Calculated properties

A15 Cr$_3$Pt / PBEsol / volume 12.3 A^3/atom; vs experimental value: volume = 13.08 Å³/atom (diffraction)
Ca$_3$NiMnO$_6$ (No. 167), biaxial ε$_∥$ = -2.4%, (11$\bar{2}$0) plane / TASK (remark: not the ground state) / magnetic moment per atom 0.45 Bohr magnetons per atom
SnSbSe$_2$ (No. 11), biaxial ε$_∥$ = -1.5%, (001) plane / SevenNet-l3i5 (machine-learned potential) / strain-induced change in total energy 1.079 meV atom⁻¹ / average in-plane stress (tensile positive) -0.420 GPa
NiSb4Te7 (P-3m1) / r2SCAN (remark: doubtful: the average over energy may be far from the value at the Fermi level itself, and can even change the other way) / average DOS within approximately ±0.4 eV of the Fermi level 0.441 states/eV per atom
Hg3STe2 (Imm2), on the lattice of Cd3STe2 / r2SCAN / shear modulus (VRH average) 13.49 GPa / VRH Young's modulus 37.02 GPa / ν$_{VRH}$ 0.373 / isotropic aggregate V$_P$ 2.923 km s⁻¹ / transverse acoustic velocity v$_T$ in polycrystalline form 1.317 km s⁻¹ / elastic-constant Debye temperature T$_D$ 139.8 K
Ti$_5$WCo$_4$ (No. 123) / HISS / volume 13.3 A^3/atom
TiSn2Se6 (R-3) / r2SCAN+D3(BJ) / average DOS within approximately ±0.2 eV of the Fermi level 0.178 states/eV per atom
ilmenite NiTiO3 (R-3), -1% uniaxial strain along [0001] / MACE-MPA-0 (machine-learned potential) / volume 10.4 A^3/atom; vs experimental value: unstrained NiTiO3 (R-3): volume = 10.08 Å³/atom (diffraction)
Hf$_2$MoSe$_2$Te$_4$ (No. 156) / LDA (remark: doubtful: it includes the strain energy of another functional's geometry) / E$_f$ -0.54 eV per atom
B$_8$P$_6$SbAs (No. 38) / GLLB-SC / calculated band gap 1.53 eV
SrCaSnGeSe$_4$ (No. 1) / PET-OMAD-S (machine-learned potential) / transverse acoustic velocity v$_T$ in polycrystalline form 2.197 km s⁻¹ / elastic-constant Debye temperature T$_D$ 242.5 K
In7AlAs2Sb6 (Pm) / PET-MAD-S 1.6 (machine-learned potential) / lowest q = 0 optical phonon frequency ν$_{opt}$ (minus sign if imaginary) 36.81 cm-1
Mg2Cd3ZnS6 (P2/m), -1% uniaxial strain along [001] / r2SCAN / volume 19.1 A^3/atom
AlTe (No. 225) / MACE-MPA-0 (machine-learned potential) / isotropic aggregate V$_P$ 3.701 km s⁻¹ / transverse acoustic velocity v$_T$ in polycrystalline form 2.196 km s⁻¹ / elastic-constant Debye temperature T$_D$ 246.4 K
1T-TiTe$_2$ / rev-vdW-DF2 / bulk modulus B$_0$ 35 GPa; vs experimental value: bulk modulus = 28.6 GPa (1T, CdI2-type trigonal, powder, high-pressure synchrotron XRD)
RbNiO6I (P312) / TASK (remark: doubtful) / hole effective mass m$_h$* harmonically averaged over directions 4.385 mₑ
TaTi$_5$C$_4$ (No. 156) / HSE06 / calculated band gap 0.00 eV
Fe5Pt3 (I-4m2), at 6 GPa / r2SCAN / average DOS within approximately ±0.2 eV of the Fermi level 0.703 states/eV per atom / spin polarization near the Fermi level -72.43 % / largest single-site spin moment (m$_{max}$) 3.124 μ_B
V$_3$Mo$_2$ (No. 166), [11$\bar{2}$0] axis strained uniaxially by +3% / PBEsol / volume 13.9 A^3/atom
AgAlSiS4 (C2) / HSE06 / volume 22.2 A^3/atom
MnRe$_2$O$_8$ (No. 164) / LDA+U (remark: not the ground state) / largest single-site spin moment (m$_{max}$) 4.548 μ_B
Ca4TiN4 (P-1), -1% uniaxial strain along [001] / MACE-MPA-0 (machine-learned potential) / strain-induced change in total energy 0.314 meV atom⁻¹ / longitudinal stress in uniaxial tension (+) or compression (−) -0.620 GPa
C15 ScNi$_2$, [001] axis strained uniaxially by +2% / r2SCAN / density 6.674 g/cm3 / average nearest-neighbor distance ⟨d$_{NN}$⟩ 2.545 Å / shortest Sc–neighbor distance in the first coordination shell 2.827 Å / longest Sc bond length in the first coordination shell 2.972 Å / average lateral strain -0.676 %
Ca4AgSnN2 (Amm2), -1.2% uniaxial strain along [001] / PBEsol / average DOS within approximately ±0.2 eV of the Fermi level 0.291 states/eV per atom / strain-induced change in total energy 0.670 meV atom⁻¹ / longitudinal stress in uniaxial tension (+) or compression (−) -0.843 GPa
C18H12F4 (P-1) / rVV10 (remark: doubtful: the cell isn't fully relaxed) / E$_f$ -0.30 eV per atom
Sn$_2$As$_2$Se$_5$ (No. 164), P$\bar{3}$m1-ordered, unlike-pair fraction 0% / LDA (remark: doubtful: it includes the strain energy of another functional's geometry) / energy difference ΔE with respect to the P$\bar{3}$m1 arrangement having 29% dissimilar-atom pairs 33.50 meV atom⁻¹
Fe$_5$MnNi$_6$ (No. 71) / SevenNet-l3i5 (machine-learned potential) / shear modulus (VRH average) 71.93 GPa / VRH Young's modulus 193.8 GPa / ν$_{VRH}$ 0.347 / isotropic aggregate V$_P$ 6.027 km s⁻¹ / transverse acoustic velocity v$_T$ in polycrystalline form 2.918 km s⁻¹ / elastic-constant Debye temperature T$_D$ 435.9 K
HfIrSb (No. 111) / PBEsol / E$_f$ -0.64 eV per atom
W$_2$CrTe$_4$Se$_2$ (No. 156), ferromagnetic (10$\bar{1}$0) planes stacked antiferromagnetically / r2SCAN+rVV10 / density 8.438 g/cm3 / average nearest-neighbor distance ⟨d$_{NN}$⟩ 2.650 Å
PtNb$_2$S$_6$ (No. 12), under 3 GPa / r2SCAN+D3(BJ) / unit cell dimension a 11.36 Å / length of lattice vector b 3.241 Å / c 9.701 Å / density 5.842 g/cm3 / average nearest-neighbor distance ⟨d$_{NN}$⟩ 2.386 Å / shortest Pt–neighbor distance in the first coordination shell 2.315 Å
Co$_3$GeTe$_4$ (No. 121) / PET-OMat-S (machine-learned potential) / E$_f$ 0.11 eV per atom
KZn2BO3F2 (R32) / PBEsol / calculated minimum direct band gap 3.830 eV